Within rev-vdW-DF2, AuS2 [Fmmm] is found to have an electronic DOS in a window of about ±0.2 eV centered on the Fermi energy of 1.022 states/eV per atom and a mean carrier speed at the Fermi energy of 2.970 10⁵ m/s. Within PBE, orthorhombic RuNiAg [Fmm2] is found to have an electronic DOS in a window of about ±0.2 eV centered on the Fermi energy of 1.454 states/eV per atom, a mean carrier speed at the Fermi energy of 2.605 10⁵ m/s, a spin polarization near the Fermi level of -20.93 % and a largest local spin magnetic moment μ_spin of 0.700 Bohr magnetons. tetragonal ScAg2 [I4/mmm] was studied in PBEsol, where its electronic DOS in a window of about ±0.2 eV centered on the Fermi energy equals 0.394 states/eV per atom, its mean carrier speed at the Fermi energy equals 5.190 10⁵ m/s and its T_m equals 1476 K. When it is measured, the melting point is 1428 K. Within PBE, L12 Fe3Al is found to have an electronic DOS in a window of about ±0.2 eV centered on the Fermi energy of 0.500 states/eV per atom, a mean carrier speed at the Fermi energy of 2.910 10⁵ m/s, a spin polarization near the Fermi level of -40.11 % and a largest local spin magnetic moment μ_spin of 2.346 Bohr magnetons. Experiment gives Fe3Al (phase not stated) an ordered moment of 2.18 μB (for Fe, 0 K, site D). An ultrathin sheet of SnSeTe was studied in LDA, where its electronic DOS in a window of about ±0.2 eV centered on the Fermi energy equals 0.392 states/eV per atom. Fe5Co3Pt2 [P4/mmm] was studied in LDA, where its electronic DOS in a window of about ±0.2 eV centered on the Fermi energy equals 0.918 states/eV per atom, its spin polarization near the Fermi level equals -52.40 % and its largest local spin magnetic moment μ_spin equals 2.756 Bohr magnetons. Within LDA, hexagonal Sc2CuS3Se [P-6m2] ([11-20] axis strained uniaxially by -1.5%) is found to have an electronic DOS in a window of about ±0.2 eV centered on the Fermi energy of 0.353 states/eV per atom, a spin polarization near the Fermi level of -30.00 %, a largest local spin magnetic moment μ_spin of 0.218 Bohr magnetons and a stress along the uniaxial loading direction (positive for tension) of -1.576 GPa. cubic LaTiO3 [Pm-3m] was studied in r2SCAN, where its electronic DOS in a window of about ±0.2 eV centered on the Fermi energy equals 0.412 states/eV per atom. ThCr2Si2-type SrPd2Sb2 was studied in PBE, where its electronic DOS in a window of about ±0.2 eV centered on the Fermi energy equals 0.373 states/eV per atom. monoclinic W2MoSi6 [C2/m] ((001) biaxial strain, ε = -0.75%) was studied in PBEsol (remark: doubtful), where its electronic DOS in a window of about ±0.2 eV centered on the Fermi energy equals 0.086 states/eV per atom. Within PBE, orthorhombic ScCoPd [Imma] is found to have an electronic DOS in a window of about ±0.2 eV centered on the Fermi energy of 0.867 states/eV per atom, a spin polarization near the Fermi level of -34.11 % and a largest local spin magnetic moment μ_spin of 1.215 Bohr magnetons. Hf5CN4 [R-3m] (-0.8% biaxial strain in the (0001) plane) was studied in LDA, where its electronic DOS in a window of about ±0.2 eV centered on the Fermi energy equals 0.288 states/eV per atom.